Task: estimate the DFT-r2SCAN result for Co3Ga (P63/mmc).
Answer: largest atomic moment 1.77 μB, magnetisation 1.27 T, size of the spin polarisation at Fermi level 73 % and lead of parallel spins over the best other order 23 meV per magnetic atom

Q: What does DFT-r2SCAN give for La2NiPtO6 (R-3)?
A: The magnetic moment is 0.00 μB/atom.

Q: What does DFT-PBE give for quartz-type boron phosphate (P3_121, No. 152)?
A: The volume is 10.0 Å³/atom.
As measured, it has a volume of 9.48 Å³/atom (diffraction).

Q: What does DFT (LDA) give for triclinic Hf5Sc2O13 (P1, No. 1) (compare: mixture)?
A: The volume in LDA is 10.87 Å³ per atom and the formation energy in LDA is -3.860 eV per atom.